Simulation summary

formula, space group, case, method, remark, result, experiment
SiSe2, "P3121, #152", ε_biax = +1% in the (0001) plane, PET-OMat-S+D3(BJ) (machine-learned potential), without LO-TO splitting, highest Γ-point phonon frequency 429 cm⁻¹, "unstrained SiSe2 (bulk chain structure of edge-sharing tetrahedra, Ibam): highest zone-centre phonon 515 cm⁻¹ (Raman)"
K2TaAsO6, "Fm-3m, #225", -, GGA-PBEsol, -, electron effective mass 0.35 m₀, -
L12 YPt3, Pm-3m, -, PET-OMat-S (machine-learned potential), without LO-TO splitting, highest Γ-point phonon frequency 190 cm⁻¹, -
hexagonal close-packed Os, -, at 6 GPa, r2SCAN meta-GGA, -, resistivity–mean free path product in the basal plane 6.407 10⁻¹⁶ Ω m²; ρ0 × λ (∥ c) 4.304 10⁻¹⁶ Ω m², -
GeP, -, sheet, GGA-PBEsol, -, ionization potential 5.59 eV, -
CdSnS2, "R3m, #160", "under uniaxial strain of +1.5% in the [1-100] direction, other dimensions fixed", PBE+D3(BJ), -, softest optical mode frequency at q = 0 (negative if unstable) 34.27 cm⁻¹, -
MoReS4, -, "sheet, +1% uniaxial strain in its plane, at right angles to a shortest lattice vector, other dimensions held", MS2, -, density of states within about 0.2 eV of the Fermi energy 0.552 states/eV per atom, -
LiV4Cr3O12, "P1, #1", -, PBE+U, -, magnetic moment per atom 0.75 μ_B/atom, -
MnPd, Pm-3m, -, DFT-LDA, -, a 3.002 angstrom; ρ_calc 9.902 g/cm³; mean nearest-neighbour distance 2.600 angstrom, a = 3.15 Å (diffraction)
Al5In3P2As2Sb4, Cm, -, GGA-PBEsol, -, computed band gap 0.45 eV, -
NaLiSb2F12, "R-3m, #166", ε_biax = +1.6% in the (10-10) plane, RPBE, -, strain energy Es 0.900 meV/atom; mean biaxial stress (tension positive) 0.474 GPa, -
HfFe2C, "Fm-3m, #225", -, GGA-PBEsol, -, formation energy 0.69 eV atom⁻¹, -
Cd2SnGeO6, R3, -1% biaxial strain in the (0001) plane, GGA-PBE, -, computed lowest direct band-gap energy E_dir 0.669 eV, -
BeMgO2, "P3m1, #156", -, GGA-PBE, -, formation energy -2.50 eV atom⁻¹, -
Hf2NbVO8, "Cmm2, #35", -, GGA-PBEsol, -, formation energy -3.08 eV atom⁻¹, -
FeMoPPb, "Pm, #6", -, PET-OMat-S (machine-learned potential), -, mean atomic volume 16.8 Å³/atom, -